{"compound": "pyrite-type zinc diselenide", "space_group": "Pa-3", "method": "HSE06 hybrid DFT", "computed Eg [eV]": 1.67}
{"compound": "anti-Th3P4-type La4Sb3", "method": "r2SCANh", "computed Eg [eV]": 0.00, "expt.": "band gap = 0 eV (anti-Th3P4 type, a metal, no gap)"}
{"compound": "tetragonal Ag3SiS4", "space_group": "I-42m", "method": "r2SCAN+rVV10", "total magnetic moment per atom [μB per atom]": 0.00}
{"compound": "tetragonal bismuth copper oxytelluride", "space_group": "P4/nmm", "method": "r2SCAN meta-GGA", "atomic volume [Å3/atom]": 19.6}
{"compound": "cubic BaSrZrSnO6", "space_group": "F-43m", "method": "PBE0", "computed Eg [eV]": 6.84}
{"compound": "rhombohedral Pt3B2", "space_group": "R-3c", "method": "r2SCAN meta-GGA", "bulk modulus [GPa]": 256}
{"compound": "monoclinic Mg3SeS2", "space_group": "Cc", "method": "r2SCAN meta-GGA", "atomic volume [Å3/atom]": 23.7}
{"compound": "orthorhombic cesium pentafluorotellurate(IV)", "space_group": "Pnma", "method": "r2SCAN meta-GGA", "formation energy from the elements [eV atom⁻¹]": -2.61}
{"compound": "rhombohedral Zn2In2Se5", "space_group": "R3m", "method": "r2SCAN+rVV10", "atomic volume [Å3/atom]": 25.1}
{"compound": "natisite-type lithium titanium silicate", "system": "ion: Cu, by: interstitial, directions: 1", "method": "r2SCAN (on a learned potential's structures, which DFT didn't relax again where its forces were small, with any size correction from that potential's own relaxations)", "interstitial Cu migration barrier along the lowest-energy path [eV]": 0.413}
{"compound": "orthorhombic Sr2Au3Cd5", "space_group": "Ibam", "method": "r2SCAN meta-GGA", "total magnetic moment per atom [μB per atom]": 0.00}
{"compound": "BaIrIn4", "space_group": "Pmma", "method": "r2SCAN meta-GGA", "atomic volume [Å3/atom]": 25.6, "expt.": "volume = 25.03 Å³/atom (273 K, diffraction)"}
{"compound": "Mn2FeAl3", "space_group": "P4/mmm", "system": "(103) surface", "method": "r2SCAN meta-GGA", "r2SCAN E_ads(NH3, molecular) [eV]": -0.61}
{"compound": "Mn6AlSi", "space_group": "P4/mmm", "method": "r2SCAN meta-GGA", "shear modulus of elasticity [GPa]": 87, "E-modulus [GPa]": 213}
{"compound": "triclinic CaHf15O31", "space_group": "P1", "method": "r2SCAN meta-GGA", "total magnetic moment per atom [μB per atom]": 0.00}
{"compound": "Fe3C-type Pt3Si", "method": "r2SCAN meta-GGA", "theoretical density [g/cc]": 17.17, "energy relative to competing phases [meV/atom]": 72, "atomization energy per atom [eV atom⁻¹]": 5.96, "DOS at the Fermi level [per eV per atom]": 0.23, "expt.": "density = 17.19 g/cm³ (β, CFe3 type)"}
{"compound": "cubic CaYAl4", "space_group": "F-43m", "method": "r2SCAN, from the Fermi surface", "average Drude plasma frequency [eV]": 4.34}
{"compound": "orthorhombic ScInS3", "space_group": "Cmc21", "method": "r2SCAN+rVV10", "theoretical density [g/cc]": 3.65, "energy relative to competing phases [meV/atom]": 52, "atomization energy per atom [eV atom⁻¹]": 4.66}
{"compound": "orthorhombic Zr3CBi", "space_group": "Pnma", "method": "r2SCAN meta-GGA", "formation energy from the elements [eV atom⁻¹]": -0.55}
{"compound": "SnTe5", "space_group": "P-3m1", "method": "r2SCAN+rVV10", "atomic volume [Å3/atom]": 31.4}
{"compound": "tetragonal Ag3CuS2", "space_group": "I41/a", "method": "r2SCAN meta-GGA", "shear modulus of elasticity [GPa]": 10, "E-modulus [GPa]": 28}
{"compound": "monoclinic Th3Sn2N2", "space_group": "C2/m", "method": "r2SCAN+rVV10", "shear modulus of elasticity [GPa]": 46, "E-modulus [GPa]": 117}
{"compound": "monoclinic Ac5Te7", "space_group": "C2/m", "method": "r2SCAN+rVV10", "shear modulus of elasticity [GPa]": 18, "E-modulus [GPa]": 48}
{"compound": "TlCu(SO4)(OH)", "space_group": "P21/m", "method": "r2SCAN+U+rVV10", "remark": "the magnetic order is undecided", "largest local moment [μB]": 0.74, "μ0M [T]": 0.10, "E(lowest non-FM order) − E(FM) [meV per magnetic atom]": 0.0}